Computed values

According to SevenNet-0 (machine-learned potential), AgFGeSe (P4/nmm) has a volume of 18.9 Å³/atom. At the MS0 level, L21 AlNbRu$_2$ shows a volume of 14.5 Å³/atom. When it is measured, the volume is 14.43 Å³/atom (diffraction). At the r²SCAN level, Ag$_3$CsSe$_2$ (P$\bar{3}$m1) shows a volume of 33.9 Å³/atom. When Ag3CsSe2 (C2/m) is measured, the volume is 26.02 Å³/atom (diffraction). According to GGA-PBEsol, In2Ga3As2Sb3 (R3m) (-0.5% biaxial strain in the (10-10) plane) has a volume of 28.3 Å³/atom. At the GGA-PBEsol level, ordered SrS$_{0.75}$Se$_{0.25}$ (Pm$\bar{3}$m) shows a volume of 27.4 Å³/atom. At the GGA-PBEsol level, Al$_2$AsIn$_2$P$_3$ (R3m) (-1% [0001] uniaxial strain) shows a volume of 23.3 Å³/atom. According to r²SCAN, Hf3TiIr4 (Imm2) (-1.5% biaxial strain in the (100) plane) has a volume of 16.4 Å³/atom. At the vdW-DF2 level, InSiTe$_3$ (P$\bar{3}$1m) shows a volume of 35.9 Å³/atom. At the PBEsol+D3(BJ) level, IO2F (Cc) (remark: doubtful: this method may have relaxed the cell to another structure than the given one) shows a volume of 14.1 Å³/atom. According to GGA-PBEsol, Mg2GaSbN4 (Pmn21) has a volume of 12.9 Å³/atom. At the HSE level, Mn$_4$RuTa (F$\bar{4}$3m) (-2% isotropic strain within the (111) plane) shows a volume of 11.8 Å³/atom. At the r²SCAN level, La2Br4ICl (Amm2) (at 1 GPa) shows a volume of 31.4 Å³/atom. According to GGA-PBEsol, TaRu5Al4 (P4/mmm) has a volume of 13.7 Å³/atom. At the rVV10 level, InGa3Se4I4 (P1) shows a volume of 32.8 Å³/atom. According to GGA-PBEsol, Co2Fe (C2/c) (-1.2% uniaxial strain along [010]) has a volume of 10.7 Å³/atom. According to Stillinger-Weber (force field), CdS$_2$SeZn$_2$ (I$\bar{4}$m2) has a volume of 22.6 Å³/atom.